Computed values

At the r²SCAN level, Ge2Si [P-3m1] ((0001) biaxial strain, ε = +0.75%) shows a unit-cell parameter a of 3.983 Å, a c-axis lattice parameter of 9.651 Å, a mass density of 4.342 g/cm3, a mean nearest-neighbor separation of 2.419 Å, a d_min(Ge–first shell) of 2.406 Å and a longest Ge–neighbour distance in the first coordination sphere of 2.450 Å. According to r²SCAN, Si5C [I-4m2] has a unit-cell parameter a of 3.579 Å, a c-axis lattice parameter of 15.42 Å, a mass density of 2.563 g/cm3, a mean nearest-neighbor separation of 2.167 Å, a d_min(Si–first shell) of 2.049 Å and a longest Si–neighbour distance in the first coordination sphere of 2.294 Å. At the r²SCAN level, Al2GaN3 [I4/mmm] shows a unit-cell parameter a of 2.900 Å, a c-axis lattice parameter of 12.32 Å, a mass density of 5.309 g/cm3, a mean nearest-neighbor separation of 2.021 Å, a d_min(Al–first shell) of 2.006 Å and a longest Al–neighbour distance in the first coordination sphere of 2.066 Å. At the r²SCAN level, Pd3Pt6ScY2 [C2/m] ((010) biaxial strain, ε = +0.75%) shows a unit-cell parameter a of 10.08 Å, a unit cell dimension b of 5.674 Å, a c-axis lattice parameter of 7.076 Å, a mass density of 14.06 g/cm3, a mean nearest-neighbor separation of 2.821 Å and a d_min(Y–first shell) of 2.838 Å. According to r²SCAN, InS [Pnnm] has a unit-cell parameter a of 4.715 Å, a unit cell dimension b of 10.65 Å, a c-axis lattice parameter of 3.962 Å, a mass density of 4.903 g/cm3, a mean nearest-neighbor separation of 2.525 Å and a d_min(S–first shell) of 2.525 Å. Experiment gives InS (Pnnm) a = 4.443, b = 10.642, c = 3.94 Å (diffraction, on the paper's own axes) and a density of 5.2 g/cm³ (orthorhombic, 298 K). According to r²SCAN, ordered MgS0.2Se0.8 [I4/mmm] ((001) biaxial strain, ε = -0.75%) has a unit-cell parameter a of 3.807 Å, a c-axis lattice parameter of 27.21 Å, a mass density of 3.953 g/cm3, a mean nearest-neighbor separation of 2.663 Å, a d_min(Se–first shell) of 2.678 Å and a longest Se–neighbour distance in the first coordination sphere of 2.801 Å. At the r²SCAN level, Al2AgCuCo4 [Cmmm] shows a unit-cell parameter a of 5.271 Å, a c-axis lattice parameter of 5.328 Å, a mass density of 7.585 g/cm3, a mean nearest-neighbor separation of 2.559 Å, a d_min(Al–first shell) of 2.560 Å and a longest Al–neighbour distance in the first coordination sphere of 2.664 Å. According to HSE, FeCaOS [P21] has a unit-cell parameter a of 3.773 Å, a unit cell dimension b of 5.765 Å, a c-axis lattice parameter of 6.838 Å, a mass density of 3.344 g/cm3, a mean nearest-neighbor separation of 2.145 Å and a conventional unit cell angle β of 106.0 °. At the r²SCAN+D3(BJ) level, HfSnS4 [P3m1] (-1.5% biaxial strain in the (0001) plane) shows a unit-cell parameter a of 3.585 Å, a c-axis lattice parameter of 11.98 Å, a mass density of 5.298 g/cm3, a mean nearest-neighbor separation of 2.537 Å, a d_min(S–first shell) of 2.526 Å and a longest S–neighbour distance in the first coordination sphere of 2.549 Å. At the r²SCAN level, β-cristobalite SiO2 [I-42d] (+2% uniaxial strain along [110]) shows a unit-cell parameter a of 5.025 Å, a c-axis lattice parameter of 7.296 Å, a mass density of 2.167 g/cm3, a mean nearest-neighbor separation of 1.612 Å, a d_min(Si–first shell) of 1.612 Å and a longest Si–neighbour distance in the first coordination sphere of 1.613 Å. Experiment gives unstrained SiO2 (phase not stated) a density of 2.65 g/cm³ (crystalline). Experiment gives unstrained SiO2 (β-cristobalite, I-42d) a = 5.07, c = 7.17 Å. According to r²SCAN, ZnLaSi [I41md] has a unit-cell parameter a of 4.289 Å, a c-axis lattice parameter of 14.67 Å, a mass density of 5.719 g/cm3 and a mean nearest-neighbor separation of 2.710 Å. At the r²SCAN level, ZrPbO3 [P21/m] shows a unit-cell parameter a of 5.632 Å, a unit cell dimension b of 3.485 Å, a c-axis lattice parameter of 7.169 Å, a mass density of 8.228 g/cm3, a mean nearest-neighbor separation of 2.124 Å and a conventional unit cell angle β of 96.39 °. When ZrPbO3 (Pbam) is measured, the density is 8.3 g/cm³. According to r²SCAN, Mg2HfTiO6 [R3] (+0.75% uniaxial strain along [0001]) has a unit-cell parameter a of 5.156 Å, a c-axis lattice parameter of 14.06 Å, a mass density of 5.706 g/cm3, a mean nearest-neighbor separation of 1.964 Å, a d_min(Hf–first shell) of 1.997 Å and a longest Hf–neighbour distance in the first coordination sphere of 2.198 Å. According to HSE, ordered CdS0.8Se0.2 [R3m] has a unit-cell parameter a of 4.196 Å, a c-axis lattice parameter of 51.46 Å, a mass density of 4.883 g/cm3 and a mean nearest-neighbor separation of 2.557 Å. According to r²SCAN, K2CsSb [Fm-3m] has a unit-cell parameter a of 8.647 Å, a mass density of 3.420 g/cm3, a mean nearest-neighbor separation of 3.744 Å, a d_min(K–first shell) of 3.744 Å and a longest K–neighbour distance in the first coordination sphere of 3.744 Å. In experiments on K2CsSb (Fm-3m), a = 8.61 Å (DO3 type, cubic). At the r²SCAN level, AgRh2La2 [P2/m] ((001) biaxial strain, ε = +2.4%) shows a unit-cell parameter a of 4.122 Å, a unit cell dimension b of 3.974 Å, a c-axis lattice parameter of 7.700 Å, a mass density of 8.079 g/cm3, a mean nearest-neighbor separation of 2.802 Å and a d_min(La–first shell) of 2.926 Å. At the GGA-PBEsol level, PdPt2Co [P-1] shows a unit-cell parameter a of 2.713 Å, a unit cell dimension b of 4.683 Å, a c-axis lattice parameter of 4.675 Å, a mass density of 16.48 g/cm3, a mean nearest-neighbor separation of 2.700 Å and an avg. distance from Pd to its 12 NNs of 2.705 Å. According to r²SCAN, Zn2Pt2Ba [I4/mmm] (at 3 gigapascals) has a unit-cell parameter a of 4.308 Å, a c-axis lattice parameter of 10.92 Å, a mass density of 10.79 g/cm3, a mean nearest-neighbor separation of 2.714 Å, a d_min(Pt–first shell) of 2.560 Å and a longest Pt–neighbour distance in the first coordination sphere of 2.692 Å. According to r²SCAN, Al2InBN4 [P-42m] (+1.2% uniaxial deformation along [001]) has a unit-cell parameter a of 4.365 Å, a c-axis lattice parameter of 4.324 Å, a mass density of 4.749 g/cm3, a mean nearest-neighbor separation of 1.781 Å, a d_min(N–first shell) of 1.666 Å and a longest N–neighbour distance in the first coordination sphere of 1.666 Å. At the r²SCAN+D3(BJ) level, PtZrHfS6 [P3m1] ((0001) biaxial strain, ε = +1.5%) shows a unit-cell parameter a of 3.663 Å, a c-axis lattice parameter of 16.74 Å, a mass density of 5.611 g/cm3, a mean nearest-neighbor separation of 2.508 Å, a d_min(Hf–first shell) of 2.547 Å and a longest Hf–neighbour distance in the first coordination sphere of 2.548 Å. At the r²SCAN level, C15 Cr2Nb shows a unit-cell parameter a of 6.897 Å, a mass density of 7.971 g/cm3 and a mean nearest-neighbor separation of 2.579 Å. Experimentally, it has a = 6.991 Å (C15) and a density of 7.7 g/cm³. At the r²SCAN level, RbKTl2BrCl3 [Pm] shows a unit-cell parameter a of 7.986 Å, a unit cell dimension b of 4.601 Å, a c-axis lattice parameter of 8.008 Å, a mass density of 4.310 g/cm3, a mean nearest-neighbor separation of 3.214 Å and a conventional unit cell angle β of 109.6 °. At the r²SCAN level, Ga2Se3 [I41md] shows a unit-cell parameter a of 7.121 Å, a c-axis lattice parameter of 11.11 Å, a mass density of 4.439 g/cm3, a mean nearest-neighbor separation of 2.383 Å, a d_min(Se–first shell) of 2.359 Å and a longest Se–neighbour distance in the first coordination sphere of 2.472 Å. At the HSE level, Au2S [Pn-3m] (+0.8% uniaxial deformation along [111]) shows a unit-cell parameter a of 5.306 Å, a mass density of 9.473 g/cm3, a mean nearest-neighbor separation of 2.297 Å, a d_min(S–first shell) of 2.297 Å, a longest S–neighbour distance in the first coordination sphere of 2.299 Å and a ⟨ε⊥⟩ of -0.353 %. Measurements on unstrained Au2S (Pn-3m) find a = 5.021 Å (diffraction). Measurements on unstrained Au2S (cubic, Pn-3m) find a density of 11 g/cm³ (298 K).